formula	space group	case	method	remark	result	expt.
Mn₂RhAuSb₂	P4̄m2, No. 115	-	mBEEF	-	theoretical Eg 0.00 eV	-
Ru₂In₃Pb	Pmmm, No. 47	-	rev-vdW-DF2	-	theoretical Eg 0.00 eV	-
YPt2B2C	I4/mmm	-2% uniaxial strain along [001]	DFT (r2SCAN)	-	a 3.799 Å; unit cell dimension c 10.59 Å; mass density 11.14 g/cm³; average nearest-neighbor distance 1.924 Å; minimum distance from C to its nearest neighbors 1.460 Å; maximum distance from C to its first-shell neighbors 1.460 Å	unstrained YPt2B2C (I4/mmm): a = 3.79, c = 10.71 Å
W₂Ir₄CuNi	P4/nmm, No. 129	ε_biax = -1.5% in the (001) plane	PET-OMAD-S (machine-learned potential)	-	volume 13.5 Å3/atom	-
ordered NiSi₁.₅Ge₀.₅	Pn3̄m, No. 224	-	MACE-MPA-0 (machine-learned potential)	-	isotropic shear modulus μ (Hill approximation) 42.89 GPa; modulus of elasticity (Hill average) 116.8 GPa; C11 199.4 GPa; C12 112.1 GPa; C44 42.41 GPa; ν (Hill average) 0.362	-
Ag₂ZnSiS₄	I4̄, No. 82	ε_biax = -4.5% in the (001) plane, all other strains zero	SevenNet-l3i5 (machine-learned potential)	-	total energy per atom referenced to zero strain 42.91 meV per atom; half-trace of the in-plane stress tensor (compression negative) -8.031 GPa	-
W	Im-3m	-	r2SCAN+SOC	-	density of states N(E) averaged over approximately EF ± 0.2 eV 0.355 states/eV per atom; Fermi velocity averaged over the Fermi surface 8.177 10⁵ m/s; energy relative to the Pm3̄n phase -104.5 meV per atom	-
cubic BTO	-	at 16 GPa	DFT-LDA	-	volume 11.5 Å3/atom	BaTiO3 (Pm-3m) at ambient pressure: volume 12.87 Å³/atom (diffraction)
Sc₄SeTe₂	R3̄m, No. 166	ε_biax = -0.5% in the (112̄0) plane	DFT (PBEsol)	-	ε⊥ (normal to the (112̄0) plane) 0.392 %	-
KAgF2	Pmma	-	DFT (r2SCAN)	doubtful	unit cell dimension c 6.154 Å	-
SrCa₃SiGe	P1, No. 1	-	MACE-MPA-0+D3(BJ) (machine-learned potential)	-	volume 27.7 Å3/atom	-
Y₂FeCoGe₄	P1, No. 1	-	DFT (r2SCAN)	-	mass density 6.871 g/cm³; average nearest-neighbor distance 2.448 Å; a 6.029 Å; unit-cell edge length b 9.092 Å; unit cell dimension c 9.260 Å	-
CaMn₂P₂	I4/mmm, No. 139	ε_biax = -0.5% in the (001) plane	hybrid DFT (HSE06)	-	density of states N(E) averaged over approximately EF ± 0.2 eV 0.181 states/eV per atom; spin polarization near the Fermi level -4.78 %; maximum local spin moment 1.959 μB	CaMn2P2 (P-3m1): ordered moment 4.2 μB (for Mn, give or take 0.5, at a low temperature, by neutron diffraction, on a single crystal)
FeCo₂Ni	P4/mmm, No. 123	constrained to the WCo₂Ni lattice	PBEsol+SOC	-	magnetization M 1.63 μ_B/atom	-
Cu₂As₂O₂SSe	P4mm, No. 99	-	DFT-LDA	-	enthalpy of formation -0.54 eV atom⁻¹	-
Sr₄Rh₂Au₂CN	I4/mmm, No. 139	-	PBEsol+DMFT	-	theoretical Eg 0.00 eV	-